HSE06 hybrid DFT predicts that a nanosheet of ordered GeS0.25Se0.5Te0.25 (Pm) (1-layer slab) has a calculated direct band gap of 1.802 eV.
HSEsol gives a nanosheet of GeI2 (P6_3mc) (2-layer) a calculated direct band gap of 2.862 eV and a hole effective mass m_h* harmonically averaged over directions of 0.980 m0. Measurements on bulk GeI2 (P-3m1) find a band gap of 2.59 eV (optical measurement).
r2SCAN+SOC gives the (010) facet of Ca4PBr5 (C2/m) (film thickness 6.2 Å) a calculated direct band gap of 1.579 eV.
HSEsol predicts that Ta2Ir2AlSb (I-42d) has a calculated direct band gap of 1.215 eV and a hole effective mass m_h* harmonically averaged over directions of 0.553 m0.
HSE06 hybrid DFT predicts that the (100) facet of YWN3 (Ama2) (film thickness 3.7 Å) has a calculated direct band gap of 2.445 eV.
GGA-PBEsol predicts that the (100) facet of ordered Mg0.25Zn0.75O (C2/m) (film thickness 11.0 Å) has a calculated direct band gap of 1.566 eV. When Mg0.25Zn0.75O (alloy, wurtzite, P63mc) is measured, the band gap is 3.8 eV (film, 300 K, optical absorption).
HSE06 hybrid DFT gives Sn2HfSiO6 (R3) a calculated direct band gap of 4.183 eV.
r2SCAN+D3(BJ) gives a nanosheet of InBr3 (C2/m) (2-layer) a calculated direct band gap of 3.424 eV.